Computed values

crystal & space group & case & theory & remark & top optical phonon [cm⁻¹] & lab value \\
\hline
Cd$_3$Ga$_2$SnO$_8$ & No. 8 & - & MACE-MPA-0 (machine-learned potential) & without LO-TO splitting & 599 & - \\
Sr$_3$HfF$_{10}$ & No. 47 & - & PBE & without LO-TO splitting & 514 & - \\
hexagonal WC & P-6m2 & -3% biaxial strain in the (0001) plane & PBE & without LO-TO splitting & 646 & - \\
MgZn$_3$Se$_4$ & No. 6 & - & MACE-MPA-0 (machine-learned potential) & without LO-TO splitting & 274 & - \\
Cs$_2$SiF$_6$ & No. 225 & at 10 GPa & CHGNet 0.3.0 (machine-learned potential) & without LO-TO splitting & 713 & Cs2SiF6 (Fm-3m) at ambient pressure: highest zone-centre phonon 723 cm⁻¹ (powder, infrared absorption in Nujol mull) \\
Al$_3$O$_4$ & No. 227 & - & PET-OMat-S (machine-learned potential) & without LO-TO splitting & 615 & - \\
YGaN$_2$ & No. 156 & +2.4% biaxial strain in the (0001) plane & PBEsol & without LO-TO splitting & 608 & - \\
GaS & - & sheet, -3% biaxial strain in its plane & CHGNet 0.3.0 (machine-learned potential) & without LO-TO splitting & 302 & - \\
InGaAsSb & No. 25 & -1.5% biaxial strain in the (001) plane & PET-MAD-S 1.6 (machine-learned potential) & without LO-TO splitting & 230 & - \\
NaTaN$_2$ & No. 166 & - & PBEsol & without LO-TO splitting & 664 & - \\
TaNb$_3$N$_4$ & No. 25 & - & MACE-MPA-0+D3(BJ) (machine-learned potential) & without LO-TO splitting & 546 & - \\
GdGa$_2$AlO$_6$ & No. 8 & - & MACE-MPA-0+D3(BJ) (machine-learned potential) & without LO-TO splitting & 803 & - \\